DFT results

Within rVV10, W2SeTe3 in P3m1 (+2.4% biaxial strain in the (0001) plane) is found to have a V/N of 26.1 Å^3/atom.
Bi2 O4 Rb1 Tl1 in C2 was studied in HSE06@PBE, where its calculated lowest direct bandgap equals 3.087 eV.
Co2 Ni2 Ru1 Si10 in R3m was studied in PET-OMat-S (machine-learned potential), where its bulk elastic modulus equals 150 GPa.
Within LDA, Fe1 Mn1 Ni1 Pt1 in Pmmm is found to have a total magnetic moment per atom of 1.69 μB/atom.
Within r2SCAN, Al5 As6 In1 in Pmm2 is found to have a lowest zone-center optical phonon frequency (negative if imaginary) of 55.20 cm^-1, a relative permittivity ε_r (electronic contribution, averaged over directions) of 8.717 and a mean long-wavelength refractive index of 2.952.
Within PET-OMat-S (machine-learned potential), Ba2GaSbS6 in Fm-3m is found to have a formation energy per atom of -0.90 eV atom⁻¹.
Within PBEsol, Ge2 Hf5 Si6 W3 in Pmm2 is found to have a formation energy per atom of -0.29 eV atom⁻¹.
wurtzite-derived ZnSiN2 (+1.5% uniaxial strain along [100]) was studied in PBE, where its calculated E_g equals 3.16 eV.
C2 Si1 W1 in Pm (+1% uniaxial strain along [010]) was studied in PBE, where its near-Fermi-level density of states (DOS, window half-width ≈ 0.4 eV) equals 0.355 states/eV per atom, its strain-induced change in total energy equals 0.960 meV/atom and its stress along the uniaxial loading direction (positive for tension) equals 2.731 GPa.
Within r2SCAN, ordered InP0.75As0.25 in Amm2 (remark: doubtful) is found to have a static relative permittivity of 13.4.
Cd1 Cl6 Cu2 Mn1 in R3 was studied in MACE-MPA-0 (machine-learned potential) (remark: doubtful: it relaxed to a cell whose proportions differ from the given one's by over 8%), where its V/N equals 27.7 Å^3/atom.
Within PBE, H1 In1 O2 in Pmn2_1 is found to have a ρ of 5.889 g/cm^3, an average nearest-neighbour interatomic distance of 1.447 Å, a unit-cell edge length a of 3.336 Å, a lattice parameter b of 4.651 Å, a c-axis lattice parameter of 5.373 Å and a mean In-site bond distance (CN = 6) of 2.219 Å. Experimentally, H1 In1 O2 (Pmn21) has a density of 6.25 g/cm³ (X-ray density) and a = 3.27, b = 4.56, c = 5.26 Å (diffraction, on the paper's own axes).
Within MACE-MPA-0 (machine-learned potential), Cu1 O3 Zn2 in P6_3mc is found to have a shear modulus (VRH average) of 28.25 GPa, a VRH Young's modulus of 78.89 GPa, an elastic constant C11 of 172.9 GPa, an elastic constant C12 of 118.4 GPa, an elastic constant C13 of 95.32 GPa and an elastic constant C33 of 176.5 GPa.
Within PBE, ordered GaP0.5As0.5 in P3m1 is found to have a ρ of 4.580 g/cm^3, an average nearest-neighbour interatomic distance of 2.414 Å, a unit-cell edge length a of 3.964 Å, a c-axis lattice parameter of 6.535 Å and a mean Ga-site bond distance (CN = 4) of 2.436 Å.
Within revPBE, Al2 Co1 Ru1 in P4/mmm is found to have an elastic constant C13 of 125.8 GPa, an elastic constant C33 of 303.5 GPa, an elastic constant C44 of 124.1 GPa, a ν_H of 0.251, a longitudinal sound speed in the polycrystalline material of 6.829 km/s and a transverse wave speed c_T in a polycrystalline solid of 3.936 km/s.
A nanosheet of Ga1 S1 Se1 Tl1 was studied in revPBE, where its mean in-plane stiffness (2D Young's modulus) equals 46.10 N/m.
H4 O3 Sr1 in Pmc2_1 was studied in GLLB-SC, where its average electron effective mass equals 0.54 m_0.
ordered ZnTe0.75S0.25 in Cm was studied in PBEsol, where its V/N equals 25.6 Å^3/atom.
Cd3 S1 Te2 in I-4m2 (+2% biaxial strain in the (100) plane) was studied in WC, where its calculated E_g equals 0.21 eV.
NaCl-type NdS (-2.4% uniaxial strain along [001]) was studied in HSE06, where its total magnetic moment per atom equals 1.55 μB/atom.
Within PBEsol, a nanosheet of F1 H6 P1 Si1 (remark: doubtful) is found to have an orientationally averaged effective hole mass (harmonic average) of 4.866 m_0.
Hf2 Mo1 O8 Ti1 in P-4m2 was studied in r2SCAN, where its total magnetic moment per atom equals 0.16 μB/atom.
K4CdP2 in R-3m was studied in PBE, where its V/N equals 36.9 Å^3/atom.
Within LDA, Bi1 O6 Pb2 Ta1 in Pmm2 is found to have an orientationally averaged effective hole mass (harmonic average) of 1.321 m_0.
Within PBEsol, Al3 In2 N7 Sc2 in R3m (+1.5% biaxial strain in the (0001) plane) is found to have an orientationally averaged effective hole mass (harmonic average) of 0.644 m_0, a strain-induced change in total energy of 7.041 meV/atom and a direction-averaged in-plane stress σ_ip (positive for tension) of 7.303 GPa.
Within PET-MAD-S 1.6 (machine-learned potential), ordered Si1.5Ge0.5C in P3m1 (remark: without LO-TO splitting) is found to have a maximum zone-center phonon frequency (no LO-TO splitting) of 865 cm^-1.
Within PBE, a sheet of VS2 is found to have a workfunction of 5.48 eV.
In3GaPAs3 in Pmm2 (-0.75% uniaxial strain along [100]) was studied in PBEsol, where its strain-induced change in total energy equals 0.357 meV/atom and its stress along the uniaxial loading direction (positive for tension) equals -0.598 GPa.
Within PBEsol, Al4PAs3 in Pmm2 is found to have a bulk elastic modulus of 76 GPa.
A nanosheet of Ge1 Se1 (-1% biaxial strain in its plane) was studied in PBEsol, where its average nearest-neighbour interatomic distance equals 2.505 Å, its z_max − z_min of the atomic positions equals 2.667 Å, its d_min(Ge–first shell) equals 2.505 Å and its longest Ge bond length in the first coordination shell equals 2.664 Å.
Within r2SCAN+D3(BJ), Au2 Ga1 S4 Sc1 in P-3m1 is found to have an elastic constant C13 of 58.54 GPa, an elastic constant C33 of 309.5 GPa, an elastic constant C44 of 6.93 GPa, a ν_H of 0.371, a longitudinal sound speed in the polycrystalline material of 4.139 km/s and a transverse wave speed c_T in a polycrystalline solid of 1.874 km/s.
Within MACE-MPA-0 (machine-learned potential), KInOSe in Pmm2 (+2.4% uniaxial strain along [100]) is found to have a strain-induced change in total energy of 2.758 meV/atom and a stress along the uniaxial loading direction (positive for tension) of 1.414 GPa.